Calculated properties

Co$_{2}$CuAl (001) (No. 15) (8.3 Å film) was studied in DFT (r2SCAN), where its average DOS within approximately ±0.2 eV of the Fermi level equals 0.584 states/eV per atom, its spin polarisation near the Fermi level equals -38.80 % and its maximum local spin moment equals 1.863 μB.

tetragonal BaFe$_{2}$As$_{2}$ was studied in DFT (r2SCAN) (remark: doubtful), where its average DOS within approximately ±0.2 eV of the Fermi level equals 0.615 states/eV per atom.

Within HSE06@PBE, the (0001) surface of alpha-quartz SiO2 (P3121) (7.3 Å film) is found to have a computed VBM–CBM gap of 5.53 eV. Experimentally, bulk SiO2 (P3121) has a band gap of 8.6 eV (XPS valence edge plus core-level electron energy loss onset).

Within DFT (PBEsol), LiCl (No. 71) (under +1.5% of biaxial strain in the (110) plane) is found to have a computed maximum bandgap in the neighbourhood of the Fermi energy of 6.161 eV and a computed occupied-unoccupied gap of 6.161 eV. Experiment gives unstrained LiCl (NaCl structure, Fm-3m) a band gap of 9.4 eV.

NiCuSe2S2 (P2/m) was studied in DFT (PBEsol), where its volume equals 16.7 A^3/atom.

Lu substituting for Ba in BaPbZr2O6 (Pmm2) (1 in 4) was studied in SevenNet-0 (machine-learned potential), where its ΔE$_{sub}$ equals -0.11 eV.

Within DFT (PBEsol), Mn substituting for Ni in Ni3Si (Pm-3m) (1 in 24) is found to have a ΔE$_{sub}$ of 0.61 eV.

Within DFT (PBEsol), the (10-10) surface of Ta2N (P-31m) (4.6 Å film) is found to have an average nearest-neighbor distance of 2.036 Å, a geometric slab thickness excluding atomic radii of 2.958 Å and a closest atom–atom distance of 2.002 Å.

Within RPBE, the (11-20) surface of WC-type NbN (P-6m2) (8.9 Å film) (remark: doubtful: it includes the strain energy of another functional's geometry) is found to have a surface formation energy of 2.63 J/m^2.

Sb$_{4}$SSe$_{2}$Te$_{3}$ (No. 8) was studied in PET-OMat-S+D3(BJ) (machine-learned potential), where its volume equals 28.5 A^3/atom.

Within PBE+D3(BJ), Ga on the vanadium site in WVS4 (P-6m2, hexagonal) (sublattice concentration 1/4) is found to have an average DOS within approximately ±0.4 eV of the Fermi level of 0.367 states/eV per atom, a spin polarisation near the Fermi level of 12.50 %, a total spin magnetic moment of the cell of 2.364 μB and a maximum local spin moment of 0.728 μB.

A $\mathrm{Br_{S}}$ center (site 1 of 4) in MoSSe (No. 8) (25% Br) was studied in PBE+D3(BJ), where its computed occupied-unoccupied gap equals 0.000 eV.

A neutral Hf vacancy (site 4 of 4) in a sheet of Hf6Ta2TeSSe14 (24-atom cell) was studied in DFT (PBE), where its thickness between the outermost atoms equals 3.521 Å, its mean radial displacement of the defect's first coordination shell (positive outward) equals 0.070 Å and its largest displacement of a host atom equals 0.188 Å.

Within DFT (PBEsol), β-GaN (110) (20.7 Å film) is found to have a computed VBM–CBM gap of 1.55 eV. In experiments on bulk GaN (zincblende, F-43m), the band gap is 3.3 eV (0 K).

A $\mathrm{Cd_{In}}$ center in ZnInAlO$_{4}$ (No. 74) (1 in 4) was studied in DFT (r2SCAN), where its ΔE$_{sub}$ equals 3.14 eV.

Within DFT (PBE), KNaTaNbO$_{6}$ (No. 160) is found to have a computed VBM–CBM gap of 2.06 eV.

A neutral $\mathrm{V_{Zn}}$ center (site 1 of 2) in CdZn$_{2}$O$_{3}$ (No. 186) (48-atom cell) was studied in r2SCAN+D3(BJ)-ATM, where its total spin magnetic moment of the cell equals 1.999 μB and its maximum local spin moment equals 0.397 μB.

Within DFT (PBE), a $\mathrm{Zn_{Pt}}$ center in PtPdSi$_{2}$ (No. 31) (25% Zn) is found to have an average DOS within approximately ±0.4 eV of the Fermi level of 0.287 states/eV per atom.

Within DFT (PBEsol), a $\mathrm{C_{N}}$ center in ε-TaN (No. 189) (1 in 18) is found to have an average DOS within approximately ±0.4 eV of the Fermi level of 0.090 states/eV per atom.

ordered Sc$_{0.5}$Al$_{0.5}$N (No. 123) was studied in PET-MAD-S 1.6 (machine-learned potential), where its Voigt–Reuss–Hill shear modulus equals 186.2 GPa, its VRH-averaged elastic modulus E equals 434.0 GPa, its ΔE$_{mix}$ vs. Fm$\bar{3}$m ScN and Fm$\bar{3}$m AlN equals 188.0 meV per atom, its ν$_{H}$ equals 0.165, its polycrystalline longitudinal sound velocity equals 10.55 km s⁻¹ and its polycrystalline shear wave velocity equals 6.684 km s⁻¹.

A $\mathrm{Bi_{Cd}}$ center in defect chalcopyrite CdAl$_{2}$Se$_{4}$ (1 in 5) was studied in PET-OMat-S (machine-learned potential), where its ΔE$_{sub}$ equals 1.79 eV.

Within DFT (LDA), In substituting for Si in β-tin Si (I41/amd) (1 in 48) is found to have an average DOS within approximately ±0.4 eV of the Fermi level of 0.376 states/eV per atom.

Within rev-vdW-DF2, a $\mathrm{Te_{Sb}}$ center (4-fold site) in beta-SbO$_{2}$ (No. 15) (1 in 12) is found to have a computed maximum bandgap in the neighbourhood of the Fermi energy of 2.048 eV and a computed occupied-unoccupied gap of 0.000 eV. In experiments on undoped SbO2 (Pna21), the band gap is 3.26 eV (powder, UV-vis absorption at room temperature).

Within DFT (PBEsol), the (10-10) surface of HfZrC2 (R-3m) (5.7 Å film) is found to have a surface formation energy of 4.06 J/m^2.